formula, symmetry, system, theory, remark, computed band gap [eV], experimental value
Ge2SSe, -, "nanosheet, in-plane εxx = εyy = +1%", r2SCAN, doubtful: it relaxed to a cell whose proportions differ from the given one's by over 8%, 2.04, -
MgAu, "R-3m, rhombohedral", -, PBE, doubtful: it relaxed to a cell whose proportions differ from the given one's by over 8%, 0.00, -
In5AlP4As2, "Cm, monoclinic", -, HSE06@PBE, -, 1.21, -
B3 aluminium phosphide, -, -, GW (G0W0 from PBE), -, 2.37, "band gap 2.45 eV (300 K, indirect absorption edge)"
Cu2NiSn, "Pmmn, orthorhombic", -, TPSS, -, 0.00, -
Al3B3N4P2, P3m1, -, vdW-DF-cx, -, 0.00, -
BaSrZr2O6, "P4/mmm, tetragonal", at p = 12 GPa, WC, -, 3.36, -
ScSi3, "Pm-3m, cubic", -, optB86b-vdW, -, 0.00, -
MnP-type vanadium arsenide, "Pnma, orthorhombic", biaxially strained by +1% in the (010) plane, PBE, -, 0.00, "unstrained VAs (Pnma): band gap 0 eV (metallic, no gap)"
Y3AlN4, R-3m, -, LDA, -, 0.31, -
YOCl (yttrium oxychloride), "P4/nmm, tetragonal", -, GW (G0W0 from PBE), -, 6.39, -
Sr2Ta2Ir4Ga, "C2/m, monoclinic", -, LDA (VWN), -, 0.00, -